Simulation summary

HfNbTi2O8 (Cm), +1.5% biaxial strain in the (001) plane, other dimensions held
functional: DFT-PBEsol
strain-induced change in total energy: 6.864 meV per atom
mean biaxial stress (tension positive): 5.842 GPa

rhombohedral thallium bismuth disulfide (R3̄m), cell parameters taken from TlInS₂
functional: DFT-PBE
mean density of states in a window of roughly ±0.2 eV centred on EF: 0.040 states/eV per atom

trigonal InGaSb₂ (P3m1), shear strain of +3% between the [112̄0] and [11̄00] directions
functional: PET-MAD-S 1.6 (machine-learned potential)
strain-induced change in total energy: 2.213 meV per atom
stress in shear: 0.739 GPa

orthorhombic MnPtNi₂ (Pmm2)
functional: DFT (LDA)
mean density of states in a window of roughly ±0.2 eV centred on EF: 1.212 states/eV per atom
average vF: 2.227 10⁵ m/s
spin polarization ratio near the Fermi energy: -0.07 %
maximum local spin moment: 3.211 μB

orthorhombic ZrPtSi₂ (Pmn2₁), (001) in-plane biaxial strain of +1.2%
functional: MACE-MPA-0 (machine-learned potential)
strain-induced change in total energy: 3.285 meV per atom
mean biaxial stress (tension positive): 2.751 GPa

trigonal titanium(IV) oxide (P3₂21)
functional: DFT-HSE06
calculated band gap: 5.06 eV
measured: TiO2 (phase not stated): band gap 3.0 eV (bulk)

trigonal PdAu₂Bi (P3m1), at a pressure of 8 GPa
functional: DFT-r2SCAN
mean density of states in a window of roughly ±0.2 eV centred on EF: 0.327 states/eV per atom

Co3ZnN (Pm-3m), no spin
functional: revPBE
calculated band gap: 0.00 eV

calcite-type gallium orthoborate
functional: GLLB-SC
calculated band gap: 6.75 eV

orthorhombic TiW₂MoS₈ (Pmm2)
functional: PBE+D3(BJ)
mean density of states in a window of roughly ±0.4 eV centred on EF: 0.274 states/eV per atom

monoclinic MgZn₃O₄ (C2/m)
functional: DFT-r2SCAN
softest optical mode frequency at q = 0 (negative if unstable): 136.1 cm-1

TaNb3O8 (Cmmm)
functional: DFT-PBEsol
distance from niobium to the furthest atom in its first coordination sphere: 2.077 angstrom

B2 TiRh
functional: DFT-PBE
formation energy from the elements: -0.72 eV per atom
measured: TiRh (phase not stated): formation enthalpy -143 kJ/mol (calorimetry at 1400 K, high-temperature mixing calorimetry)

K4CdP2 (R-3m)
functional: PBEsol+D3
calculated min. direct gap: 0.963 eV

tetragonal silicon(IV) selenide (I4̄2d), cell parameters taken from SiS₂
functional: MACE-MPA-0+D3(BJ) (machine-learned potential)
remark: without LO-TO splitting
highest Γ-point phonon frequency: 445 cm-1
measured: unstrained SiSe2 (bulk chain structure of edge-sharing tetrahedra, Ibam): highest zone-centre phonon 515 cm⁻¹ (Raman)

orthorhombic PbGeS₂ (Pmc2₁)
functional: rev-vdW-DF2
calculated min. direct gap: 1.234 eV